Simulation summary

Compound & Symmetry & System & Functional & Remark & Result & experiment \\
\hline
Rb2AgCrF6 & Fm-3m & - & PBE+U & - & a-axis lattice constant 8.797 angstrom & - \\
ordered In0.5Ga1.5O3 & R3 & - & PBE & - & a-axis lattice constant 5.189 angstrom; unit cell dimension c 13.88 angstrom; ρ_calc 6.462 g/cm³; mean nearest-neighbour distance 1.975 angstrom & - \\
GeTi3O8 & P312 & - & PBEsol & - & a-axis lattice constant 5.797 angstrom; unit cell dimension c 19.06 angstrom; ρ_calc 2.061 g/cm³; mean nearest-neighbour distance 1.776 angstrom; smallest first-neighbour distance of germanium 1.741 angstrom; longest Ge bond length in the first coordination shell 1.743 angstrom & - \\
monoclinic sodium carbonate & - & biaxial ε∥ = +2%, (010) plane & PBE & - & a-axis lattice constant 9.138 angstrom; unit-cell edge length b 5.284 angstrom; unit cell dimension c 6.266 angstrom; ρ_calc 2.380 g/cm³; mean nearest-neighbour distance 1.696 angstrom; smallest first-neighbour distance of carbon 1.301 angstrom & Na2CO3 (C2/m): a = 8.92, b = 5.245, c = 6.05 Å (single crystal, 295 K, single-crystal X-ray diffraction, on the paper's own axes); unstrained Na2CO3 (C2/m): density = 2.533 g/cm³ \\
cubic LaAlO3 & Pm-3m & +1% biaxial strain in the (111) plane & PBEsol & - & a-axis lattice constant 3.791 angstrom; ρ_calc 6.520 g/cm³; mean nearest-neighbour distance 2.050 angstrom; smallest first-neighbour distance of oxygen 1.895 angstrom; longest O bond length in the first coordination shell 1.895 angstrom; strain perpendicular to the (111) plane -0.471 % & unstrained LaAlO3 (cubic, Pm-3m): a = 3.792 Å (cubic cell); unstrained LaAlO3 (pseudocubic perovskite, R-3c): density = 6.51 g/cm³ (single crystal, 298 K) \\
NbRuBa2O6 & P4/mmm & - & PBEsol & - & a-axis lattice constant 4.050 angstrom; unit cell dimension c 8.010 angstrom; ρ_calc 7.137 g/cm³; mean nearest-neighbour distance 2.152 angstrom; smallest first-neighbour distance of oxygen 1.960 angstrom; longest O bond length in the first coordination shell 2.045 angstrom & - \\
InCuPCl & I2_12_12_1 & biaxial ε∥ = -1%, (001) plane & PBEsol & - & a-axis lattice constant 5.624 angstrom; unit-cell edge length b 5.883 angstrom; unit cell dimension c 10.88 angstrom; ρ_calc 4.517 g/cm³; mean nearest-neighbour distance 2.331 angstrom; smallest first-neighbour distance of phosphorus 2.200 angstrom & - \\
Ga2Al2N3As & Cm & - & PBE & - & a-axis lattice constant 12.50 angstrom; unit-cell edge length b 3.380 angstrom; unit cell dimension c 5.893 angstrom; ρ_calc 4.663 g/cm³; mean nearest-neighbour distance 2.013 angstrom; lattice angle β of the conventional cell 117.4 ° & - \\
ordered Mg0.5Cd0.25Zn0.25O & P4/mmm & - & PBE & - & a-axis lattice constant 4.455 angstrom; unit cell dimension c 4.455 angstrom; ρ_calc 5.453 g/cm³; mean nearest-neighbour distance 2.228 angstrom & - \\
Zn4CdMgO6 & Cm & - & PBE & - & a-axis lattice constant 12.21 angstrom; unit-cell edge length b 3.334 angstrom; unit cell dimension c 7.907 angstrom; ρ_calc 5.266 g/cm³; mean nearest-neighbour distance 2.009 angstrom; lattice angle β of the conventional cell 104.4 ° & - \\
ordered Ge0.75Si0.25 & R3m & biaxial ε∥ = -1.2%, (11-20) plane & PBEsol & - & a-axis lattice constant 3.947 angstrom; unit cell dimension c 19.22 angstrom; ρ_calc 4.686 g/cm³; mean nearest-neighbour distance 2.399 angstrom; smallest first-neighbour distance of silicon 2.384 angstrom; longest Si bond length in the first coordination shell 2.416 angstrom & - \\
RuMo & Amm2 & - & PBEsol & - & a-axis lattice constant 4.373 angstrom; unit-cell edge length b 2.678 angstrom; unit cell dimension c 24.58 angstrom; ρ_calc 11.37 g/cm³; mean nearest-neighbour distance 2.667 angstrom; shortest Ru–X distance (X any atom) 2.646 angstrom & - \\
Heusler MnCo2Si & - & - & LDA & - & a-axis lattice constant 5.513 angstrom; ρ_calc 7.964 g/cm³; mean nearest-neighbour distance 2.387 angstrom & a = 5.646 Å (powder X-ray diffraction) \\
SrRuO3 & I4/mcm & -2.4% biaxial strain in the (001) plane & PBE & - & a-axis lattice constant 5.428 angstrom; unit cell dimension c 8.213 angstrom; ρ_calc 6.497 g/cm³; mean nearest-neighbour distance 2.098 angstrom; smallest first-neighbour distance of oxygen 1.964 angstrom; longest O bond length in the first coordination shell 2.053 angstrom & unstrained SrRuO3 (orthorhombic perovskite, Pnma): density = 6518 kg/m³ \\
ZrWS2Te2 & P-6m2 & biaxial ε∥ = +1%, (0001) plane & rVV10 & - & a-axis lattice constant 3.632 angstrom; unit cell dimension c 13.03 angstrom; ρ_calc 6.630 g/cm³; mean nearest-neighbour distance 2.698 angstrom; smallest first-neighbour distance of sulfur 2.621 angstrom; longest S bond length in the first coordination shell 2.621 angstrom & - \\
MnAg2SiO5 & P4/nmm & - & PBE+U & - & a-axis lattice constant 6.488 angstrom; unit cell dimension c 5.425 angstrom & - \\
VLi8O6 & R-3 & biaxial ε∥ = +1.5%, (0001) plane & PBEsol & - & a-axis lattice constant 5.392 angstrom; unit cell dimension c 14.65 angstrom; ρ_calc 2.734 g/cm³; mean nearest-neighbour distance 1.926 angstrom; smallest first-neighbour distance of lithium 1.891 angstrom; longest Li bond length in the first coordination shell 2.470 angstrom & - \\
NiAs-type CrTe & P63/mmc & -3% biaxial strain in the (0001) plane & PBEsol & - & a-axis lattice constant 3.908 angstrom; unit cell dimension c 6.076 angstrom; ρ_calc 7.423 g/cm³; mean nearest-neighbour distance 2.720 angstrom; smallest first-neighbour distance of chromium 2.720 angstrom; longest Cr bond length in the first coordination shell 3.038 angstrom & unstrained CrTe (P63/mmc): a = 3.981 Å \\
ScTi3N & Pm-3m & pressurized to 1.5 GPa & PBEsol & - & a-axis lattice constant 4.187 angstrom; ρ_calc 4.582 g/cm³; mean nearest-neighbour distance 2.267 angstrom & - \\
ordered Zr0.5Ti0.5O2 & Pmn2_1 & - & PBEsol & - & a-axis lattice constant 3.892 angstrom; unit-cell edge length b 6.234 angstrom; unit cell dimension c 9.265 angstrom; ρ_calc 3.001 g/cm³; mean nearest-neighbour distance 1.885 angstrom; smallest first-neighbour distance of titanium 1.796 angstrom & Zr0.5Ti0.5O2 (orthorhombic, Pbcn): density = 5.15 g/cm³ (theoretical density from unit cell) \\
Sn3S4Se2 & P-3m1 & P-3m1 configuration, 17% heteroatomic pairs & PBE+D3(BJ) & - & a-axis lattice constant 3.721 angstrom; unit cell dimension c 17.58 angstrom; ρ_calc 5.061 g/cm³; mean nearest-neighbour distance 2.629 angstrom & - \\
rhenium nitride tetrachloride & I4 & - & r2SCAN+rVV10 & - & a-axis lattice constant 8.185 angstrom; unit cell dimension c 4.014 angstrom; ρ_calc 4.224 g/cm³; mean nearest-neighbour distance 2.088 angstrom; smallest first-neighbour distance of rhenium 1.676 angstrom; longest Re bond length in the first coordination shell 1.676 angstrom & a = 8.267, c = 4.051 Å (crystal structure determination) \\
ordered RuGe0.5Si0.5 & P2_1 & - & PBEsol & - & a-axis lattice constant 4.755 angstrom; unit-cell edge length b 4.763 angstrom; unit cell dimension c 4.770 angstrom; ρ_calc 9.312 g/cm³; mean nearest-neighbour distance 2.411 angstrom; lattice angle β of the conventional cell 90.95 ° & - \\
CaCd2P2 & P-3m1 & +0.8% uniaxial strain along [11-20] & PBEsol & - & a-axis lattice constant 4.254 angstrom; unit cell dimension c 6.916 angstrom; ρ_calc 4.983 g/cm³; mean nearest-neighbour distance 2.671 angstrom; smallest first-neighbour distance of cadmium 2.601 angstrom; longest Cd bond length in the first coordination shell 3.123 angstrom & unstrained CaCd2P2 (CaAl2Si2 type, P-3m1): density = 4.87 g/cm³ (X-ray density, X-ray diffraction); unstrained CaCd2P2 (P-3m1): a = 4.277, c = 7.031 Å (diffraction) \\
Cu3GeO4 & Cm & pressurized to 3 GPa & rev-vdW-DF2 & - & a-axis lattice constant 5.087 angstrom; unit-cell edge length b 3.940 angstrom; unit cell dimension c 8.754 angstrom; ρ_calc 6.408 g/cm³; mean nearest-neighbour distance 1.935 angstrom & - \\
MnInO3 & P6_3/mmc & ferromagnetic & PBEsol & - & a-axis lattice constant 3.361 angstrom; unit cell dimension c 11.73 angstrom; ρ_calc 6.304 g/cm³; mean nearest-neighbour distance 1.973 angstrom & - \\
Sn2GeSi & Pmm2 & -2% biaxial strain in the (001) plane & LDA & - & a-axis lattice constant 4.109 angstrom; unit-cell edge length b 4.168 angstrom; unit cell dimension c 6.145 angstrom; ρ_calc 5.335 g/cm³; mean nearest-neighbour distance 2.507 angstrom; smallest first-neighbour distance of silicon 2.436 angstrom & - \\
pyrochlore scandium pyrogermanate & - & biaxial ε∥ = +1.6%, (111) plane & PBEsol & - & a-axis lattice constant 9.686 angstrom; ρ_calc 5.078 g/cm³; mean nearest-neighbour distance 1.941 angstrom; smallest first-neighbour distance of germanium 1.869 angstrom; longest Ge bond length in the first coordination shell 1.908 angstrom; strain perpendicular to the (111) plane -1.207 % & - \\
Al3Ni5 & Cmmm & biaxial ε∥ = -3%, (001) plane & PBEsol & - & a-axis lattice constant 6.383 angstrom; unit-cell edge length b 7.167 angstrom; unit cell dimension c 3.827 angstrom; ρ_calc 7.101 g/cm³; mean nearest-neighbour distance 2.383 angstrom; smallest first-neighbour distance of nickel 2.368 angstrom & unstrained Al3Ni5 (Cmmm): density = 6.7 g/cm³ \\
In3Y & Pm-3m & pressurized to 10 GPa & PBEsol & - & a-axis lattice constant 4.378 angstrom; ρ_calc 8.574 g/cm³; mean nearest-neighbour distance 3.096 angstrom; mean In-site bond distance (CN = 12) 3.096 angstrom & In3Y (Pm-3m) at ambient pressure: a = 4.594 Å (300 K, X-ray diffraction) \\
spinel MnCr2S4 & Fd-3m & - & PBE & not the ground state & a-axis lattice constant 10.12 angstrom; ρ_calc 3.677 g/cm³; mean nearest-neighbour distance 2.395 angstrom & a = 10.07 Å (spinel) \\
Co3Fe3Mn2 & Pmm2 & uniaxial strain ∥ [100]: +2.4% & PBEsol & doubtful & a-axis lattice constant 2.491 angstrom; unit-cell edge length b 7.760 angstrom; unit cell dimension c 4.199 angstrom; ρ_calc 9.294 g/cm³; mean nearest-neighbour distance 2.388 angstrom; smallest first-neighbour distance of iron 2.374 angstrom & - \\